Calculations on Ti$_2$S$_3$O (Amm2) (-0.8% [010] uniaxial strain) with r2SCAN yield an electronic density of states at the Fermi level N(E$_F$) of 0.064 states/eV per atom.

Calculations on a sheet of CdZn3O4 with WC (remark: doubtful) yield a CBM depth below vacuum of 3.86 eV.

With r2SCAN, we obtain for diamond (C) (-1.5% equibiaxial strain in (001)) a harmonic average of the effective mass of holes over crystal directions of 0.316 m_e, an E(ε) − E(0) of 9.843 meV/atom and an average in-plane stress (tensile positive) of -19.15 GPa. In the lab, C (diamond, Fd-3m) shows a hole mass of 1.1 m_e (single crystal, effective mass from Hall data, natural p-type, Hall measurements).

Calculations on Pb$_2$ScNbO$_6$ (P4/mmm) (lattice fixed to that of Ba$_2$ScNbO$_6$) with HSEsol yield a computed band gap E$_g$ of 2.46 eV. When unstrained Pb2ScNbO6 (alloy, Pm-3m) is measured, the band gap is 3.2 eV (optical absorption edge).

Calculations on TiNbAl2 (P4/mmm) with PET-OMat-S (machine-learned potential) yield a lowest zone-centre optic mode frequency (negative when imaginary) of 141.2 cm^-1.

With PBEsol, we obtain for ZrTiO4 (Pmma) a lattice parameter a of 3.893 Å, a unit-cell parameter b of 3.879 Å, a lattice parameter c of 10.15 Å, a theoretical density of 4.401 g/cm³, an average nearest-neighbor distance of 1.982 Å and a shortest Zr–neighbor distance in the first coordination shell of 2.022 Å. Experimentally, ZrTiO4 (orthorhombic, Pbcn) has a density of 5.15 g/cm³ (theoretical density from unit cell).

With PBEsol, we obtain for Ag$_2$CuNi (P4/mmm) (under 16 GPa pressure) a computed band gap E$_g$ of 0.00 eV.

With HSE06@PBE, we obtain for a freestanding sheet of WMoS$_2$Te$_2$ an ionization potential (IP) of 5.18 eV.

Calculations on 1T-HfS$_2$ (+1% equibiaxial strain in (0001)) with LDA yield a V/N of 21.0 Å³ per atom.

Calculations on CdMg$_2$ZnO$_4$ (Pm) (sheared by +2.25% between the [010] and [001] axes) with HSE06@PBE yield a computed minimum direct band gap of 2.962 eV.

Calculations on Nb$_2$O$_5$ (I4/mmm) with PET-OMAD-S (machine-learned potential) yield a V/N of 18.8 Å³ per atom. As measured, Nb2O5 (C2/c) has a volume of 11.91 Å³/atom (diffraction).

With PET-OMAD-S (machine-learned potential), we obtain for Sn3Ge (P-4m2) (-1.6% biaxial strain in the (001) plane) (remark: without LO-TO splitting) a highest-frequency Γ mode without LO–TO splitting of 213 cm^-1.

Calculations on wurtzite MgSe with HSE06@PBE yield a computed minimum direct band gap of 3.565 eV. When MgSe (zinc blende, F-43m) is measured, the band gap is 4.05 eV (300 K).

With PBE, we obtain for InAlTe$_2$ (R$\bar{3}$m) (-1.2% [11$\bar{2}$0] uniaxial strain) a lattice parameter a of 4.160 Å, a lattice parameter c of 23.53 Å, a theoretical density of 5.655 g/cm³, an average nearest-neighbor distance of 2.975 Å, a shortest Al–neighbor distance in the first coordination shell of 2.844 Å and a first-shell Al bond distance (max.) of 2.867 Å.

With PET-MAD-S 1.6+D3(BJ) (machine-learned potential), we obtain for H4AlNF4 (I4/mcm) an enthalpy of formation of -2.13 eV per atom.

Calculations on Sn$_2$GeSe$_6$ (P$\bar{3}$1m) with LDA yield a lowest zone-centre optic mode frequency (negative when imaginary) of 52.91 cm^-1.

With r2SCAN, we obtain for CrB (Cmcm) (+1% [010] uniaxial strain) a V/N of 8.3 Å³ per atom. Experimentally, unstrained CrB (Cmcm) has a volume of 8.55 Å³/atom (diffraction).

With PBEsol, we obtain for wurtzite CdS (P6$_3$mc) (+2% equibiaxial strain in (0001)) a lattice parameter a of 4.212 Å, a lattice parameter c of 6.591 Å, a theoretical density of 4.737 g/cm³, an average nearest-neighbor distance of 2.542 Å, a shortest Cd–neighbor distance in the first coordination shell of 2.542 Å and a first-shell Cd bond distance (max.) of 2.546 Å. In experiments on unstrained CdS (hexagonal, P63mc), a = 4.135, c = 6.749 Å and the density is 4.82 g/cm³ (298 K).

Calculations on CrFeO3 (R32) (+2.25% biaxial strain in the (11-20) plane) with PW91 yield a largest local spin magnetic moment μ$_{spin}$ of 3.816 μ_B.

Calculations on Sr$_3$HfZrO$_7$ (I4mm) with HSE03 yield a computed minimum direct band gap of 4.867 eV.

With PBEsol, we obtain for Nb$_2$S$_3$Te (P3m1) a computed band gap E$_g$ of 0.00 eV.

With PBE, we obtain for Ho$_4$Co$_3$Ga$_{16}$ (P4/mmm) a lattice parameter a of 6.017 Å and a lattice parameter c of 11.09 Å.

Calculations on CuTiSn (P6$_3$mc) with PBE (remark: doubtful) yield a D(E) averaged from about 0.2 eV below to about 0.2 eV above E$_F$ of 0.551 states/eV per atom.

Calculations on Al2TeSe (R3m) with rVV10 yield a single-crystal elastic constant C13 of 11.26 GPa, a single-crystal elastic constant C33 of 35.14 GPa, a single-crystal elastic constant C44 of 8.59 GPa and a Poisson's ratio from the Hill-averaged bulk and shear moduli of 0.261.

With PBEsol, we obtain for a sheet of SnCuO2 (-1.6% uniaxial strain along a shortest lattice vector) an E(ε) − E(0) of 2.028 meV/atom and a σ$_{2D}$ (uniaxial, tensile positive) of -1.049 N/m.

Calculations on HfTaMoC$_3$ (P$\bar{3}$m1) (under 15 GPa pressure) with LDA yield a computed band gap E$_g$ of 0.00 eV.

With PBEsol, we obtain for CuGaSn2O6 (Pmm2) a D(E) averaged from about 0.2 eV below to about 0.2 eV above E$_F$ of 0.158 states/eV per atom, a DOS spin polarization near E$_F$ of -58.98 % and a largest local spin magnetic moment μ$_{spin}$ of 0.145 μ_B.

With PET-OMat-S (machine-learned potential), we obtain for BaSrNiWO$_6$ (F$\bar{4}$3m) (-0.8% [001] uniaxial strain) a V/N of 13.3 Å³ per atom.

Calculations on MnFe$_2$Co$_2$ (Fmmm) (-2% equibiaxial strain in (001)) with MEAM (force field) yield a V/N of 11.3 Å³ per atom.

Calculations on TaPtS2Se2 (P-3m1) (+1% biaxial strain in the (0001) plane, other dimensions held) with PBE+D3(BJ) yield a D(E) averaged from about 0.2 eV below to about 0.2 eV above E$_F$ of 0.346 states/eV per atom, an E(ε) − E(0) of 2.408 meV/atom and an average in-plane stress (tensile positive) of 2.029 GPa.

Calculations on BiSbS$_3$ (R3m) (+3% [1$\bar{1}$00] uniaxial strain) with LDA yield a computed band gap E$_g$ of 0.17 eV.

Calculations on WMo$_3$SeTe$_7$ (P3m1) ((0001) in-plane biaxial strain of +1.5%, no out-of-plane cell relaxation) with rVV10 yield a harmonic average of the effective mass of holes over crystal directions of 1.093 m_e, an E(ε) − E(0) of 5.342 meV/atom and an average in-plane stress (tensile positive) of 2.138 GPa.